With MS-B86bl, we obtain for K<sub>6</sub>OPo<sub>2</sub> (P-3m1, trigonal) an electron band mass of 0.25 m₀.

With PET-OMat-S (machine-learned potential), we obtain for Mg<sub>2</sub>InAl<sub>3</sub>O<sub>8</sub> (R-3m, rhombohedral) a lowest zone-center optical phonon frequency (negative if imaginary) of 143.2 cm-1, an average κ<sub>L</sub> at 300 K of 16.65 W/m·K, a lattice thermal conductivity perpendicular to the c axis at 300 K of 13.28 W/m·K, a lattice thermal conductivity κ<sub>L</sub> along c at 300 K of 23.40 W/m·K and a Tr(κ<sub>L</sub>)/3 at 300 K with zero isotopic mass variance of 16.77 W/m·K.

With LDA, we obtain for Cr<sub>7</sub>Ir (I4/mmm, tetragonal) (remark: doubtful) a net magnetization of 0.2 μB per atom.

Calculations on Ca<sub>2</sub>CdIBr<sub>5</sub> (Cm, monoclinic) with SevenNet-l3i5+D3(BJ) (machine-learned potential) yield a volume of 32 Å^3/atom.

With LDA, we obtain for KGaGeSeS<sub>3</sub> (P1, triclinic) (remark: without LO-TO splitting) a top zone-centre optical mode of 385 cm-1.

Calculations on AgInSn<sub>2</sub> (P4/mmm, tetragonal) (+6.75% shear strain between [100] and [001]) with PBEsol yield a lowest zone-center optical phonon frequency (negative if imaginary) of 34.89 cm-1.

With PET-OMAD-S (machine-learned potential), we obtain for NaAlAsH (P63mc) (+1% uniaxial strain along [11-20]) a strain-induced change in total energy of 0.463 meV/atom and a uniaxial stress (tension positive) of 0.815 GPa.

With LDA, we obtain for MgAl (Pmmm, orthorhombic) a DOS within ~0.4 eV of E<sub>F</sub> of 0.412 states/eV per atom, a direction-averaged ω<sub>p</sub> of 9.604 eV and a (ρλ)_avg over directions of 7.198 10⁻¹⁶ Ω m².

Calculations on KAgZnSeS (P-1, triclinic) (on the lattice of KAgCdSeS) with r2SCAN yield an average electronic part of the relative permittivity of 4.481 and a zero-frequency electronic refractive index (directional average) of 2.117.

With r²SCAN+D3(BJ), we obtain for Te2Se (R3m) (+2.4% biaxial strain in the (0001) plane) a volume of 32 Å^3/atom.

Calculations on BaCu<sub>3</sub>In (I4mm, tetragonal) with r²SCAN+SOC yield a DOS within ~0.2 eV of E<sub>F</sub> of 0.412 states/eV per atom.

Calculations on HfPb<sub>2</sub> (P4/nmm, tetragonal) with PBEsol yield a DOS within ~0.2 eV of E<sub>F</sub> of 0.714 states/eV per atom.

With PBEsol, we obtain for B3 MgTe (+1% uniaxial strain along [110]) (remark: without LO-TO splitting) a top zone-centre optical mode of 238 cm-1. Experiment gives unstrained MgTe (phase not stated) a zone-centre TO phonon of 235 cm⁻¹ (300 K, Raman spectroscopy).

Calculations on Pb<sub>3</sub>MgSe<sub>4</sub> (P4/mmm, tetragonal) with MS-B86bl yield a formation energy of -0.6 eV/atom.

With HSE06, we obtain for half-Heusler LuNiSb (F-43m, cubic) (at 8 GPa) a theoretical band-gap energy of 0.4 eV.

Calculations on ZrSn<sub>2</sub>Se<sub>6</sub> (R-3, rhombohedral) (on the lattice of TiSn2Se6) with rVV10 yield a mean NN distance of 2.742 angstrom and an average of the 6 shortest interatomic distances from the Zr site of 2.732 angstrom.

Calculations on PdAu (P-3m1, trigonal) with r2SCAN yield a volume of 16 Å^3/atom.

Calculations on HfSnS4 (P3m1) (+0.75% biaxial strain in the (0001) plane) with r²SCAN+D3(BJ) yield a theoretical band-gap energy of 1.5 eV.

With TM, we obtain for HfIr2Si2 (I4/mmm) a DOS within ~0.2 eV of E<sub>F</sub> of 0.307 states/eV per atom.

Calculations on NaLi<sub>3</sub>B<sub>2</sub>F<sub>10</sub> (C2/m, monoclinic) with HSE06 yield a theoretical band-gap energy of 9.6 eV.

Calculations on AuPS<sub>2</sub> (Cm, monoclinic) with LDA (remark: without LO-TO splitting) yield a top zone-centre optical mode of 632 cm-1.

With HSE06, we obtain for SrSnS<sub>2</sub> (Pm, monoclinic) (on the lattice of SrGeS2) a theoretical band-gap energy of 1.0 eV.

Calculations on 10H-SiC (P3m1) with LDA yield a volume of 10 Å^3/atom. When it is measured, the volume is 10.34 Å³/atom (diffraction).

With LDA, we obtain for MgZr3C (Pm-3m) a formation energy of -0.4 eV/atom.

With DD-r²SCANH, we obtain for CoI<sub>3</sub> (R-3, rhombohedral) (at 6 GPa) a theoretical minimum direct band gap of 1.387 eV.

With DD-r²SCANH, we obtain for Mg4HfSiO8 (F-43m) a theoretical minimum direct band gap of 8.033 eV.

Calculations on α-Ti (+3% shear strain between [11-20] and [1-100]) with LDA (remark: without LO-TO splitting) yield a top zone-centre optical mode of 211 cm-1.

With HSE06, we obtain for InAuNiSn (P3m1, trigonal) (+1.5% biaxial strain in the (11-20) plane) (remark: doubtful) a strain-induced change in total energy of 3.287 meV/atom.

Calculations on W2HfSi2C5 (P3m1) (on the lattice of W2TiSi2C5) with SCAN+rVV10 yield a DOS within ~0.2 eV of E<sub>F</sub> of 0.472 states/eV per atom.

With PBEsol, we obtain for K<sub>2</sub>Na<sub>2</sub>SSe (P4mm, tetragonal) a highest zone-center phonon frequency of the computed cell of 234.4 cm-1.

Calculations on Ba3HfZr2O9 (P-3m1) with revPBE0 yield a theoretical minimum direct band gap of 5.869 eV.

With r²SCAN+rVV10, we obtain for Ca<sub>3</sub>YLu<sub>2</sub>Ni<sub>6</sub> (Cmmm, orthorhombic) a volume of 19 Å^3/atom.